DFT results

| compound | symmetry | case | method | remark | specific surface energy [J/m2] | measured |
|---|---|---|---|---|---|---|
| ThRu2Ge2 | I4/mmm | (100) surface, 6.4 Å film | PET-OMat-S (machine-learned potential) | - | 1.8 | - |
| SiC | P63/mmc | (10-10) surface, 12.5 Å film | non-SCC DFTB (tight binding) | - | 1.4 | SiC (phase not stated): mean surface energy = 2.8 J/m² (ceramic) |
| SnSiO4 | Pmn21 | (100) surface, 4.4 Å film | rigid-ion Morse (force field) | - | 2.1 | - |
| (111)-oriented fcc Pt surface | - | 4.6 Å film | GGA-PBE | - | 1.5 | Pt (Fm-3m): mean surface energy = 2.49 J/m² (by extrapolating the liquid's surface tension to 0 K) |
| (110)-oriented tetragonal Fe3Co2Pt surface | #123 | 5.9 Å film | GGA-PBE | - | 2.2 | - |
| (111)-oriented cubic NiTi2 surface | #225 | 16.7 Å film | PET-OMat-S (machine-learned potential) | - | 1.3 | - |
| (11-20)-oriented rhombohedral Mg2Hg2S3Se surface | #160 | 8.4 Å film | r²SCAN | - | 0.4 | - |
| (10-11)-oriented 3R-CaSi2 surface | - | 16.1 Å film | PET-OMat-S (machine-learned potential) | - | 0.9 | - |
| YTaO4 | P21/c | (010) surface, 4.9 Å film | revTPSS | doubtful: it includes the strain energy of another functional's geometry | 0.7 | - |
| (010)-oriented monoclinic AlBN2 surface | #8 | 6.7 Å film | PET-OMat-S (machine-learned potential) | - | 2.0 | - |
| (001)-oriented orthorhombic SnF2 surface | - | 16.5 Å film | GGA-PBEsol | - | 0.2 | - |
| (110)-oriented tetragonal TaNbW3 surface | #107 | 6.8 Å film | GGA-PBE | - | 3.0 | - |
| (100)-oriented monoclinic Sc4InN5 surface | #12 | 9.2 Å film | GGA-PBEsol | - | 3.3 | - |
| (11-20)-oriented trigonal IrCuAl3 surface | #156 | 8.4 Å film | DFT-LDA | doubtful: it includes the strain energy of another functional's geometry | 1.7 | - |
| CsAsF6 | R-3 | (11-20) surface, 7.4 Å film | DFT-LDA | - | 0.1 | - |
| (10-10)-oriented trigonal AuFeTe2 surface | #164 | 10.7 Å film | PW91 | doubtful: it includes the strain energy of another functional's geometry | 0.5 | - |
| (001)-oriented tetragonal Ti3CN2 surface | #139 | 12.7 Å film | DFT-LDA | doubtful: it includes the strain energy of another functional's geometry | 1.6 | - |
| (001)-oriented orthorhombic HfTa2Si6 surface | #21 | 13.3 Å film | r²SCAN | - | 2.5 | - |
| TiGeSi | Fdd2 | (010) surface, 6.5 Å film | rev-vdW-DF2 | doubtful: it includes the strain energy of another functional's geometry | 1.9 | - |
| (10-10)-oriented hexagonal Zn2SSe surface | #186 | 6.7 Å film | GGA-PBEsol | - | 0.5 | - |
| (110)-oriented cubic Au surface | #225 | 5.7 Å film | GGA-PBE | doubtful: it includes the strain energy of another functional's geometry | 0.8 | Au (fcc, Fm-3m): mean surface energy = 1.4 J/m² (solid surface tension) |
| (010)-oriented orthorhombic Ge2N2O surface | #36 | 8.8 Å film | SevenNet-l3i5 (machine-learned potential) | - | 1.6 | - |
| (100)-oriented D022-TiGa3 surface | - | 3.7 Å film | r²SCAN | doubtful: it includes the strain energy of another functional's geometry | 1.6 | - |
| (11-20)-oriented rhombohedral AlBiO3 surface | #148 | 5.0 Å film | r²SCAN | - | 0.8 | - |